Computed values

With PET-MAD-S 1.6 (machine-learned potential), we obtain for HfO2 (space group P21212) a V/N of 10.9 Å3/atom. Experiment gives HfO2 (P21/c) a volume of 11.53 Å³/atom (diffraction). Calculations on TaVNb4N6 (space group P-62m) with DFT-PBEsol yield a V/N of 10.3 Å3/atom. Calculations on TiO2 (space group P3221) with MACE-MPA-0 (machine-learned potential) yield a V/N of 19.7 Å3/atom. In the lab, TiO2 (P42/mnm) shows a volume of 10.41 Å³/atom (diffraction). With SevenNet-0 (machine-learned potential), we obtain for LiSc2NbO6 (space group Pm) a V/N of 14.2 Å3/atom.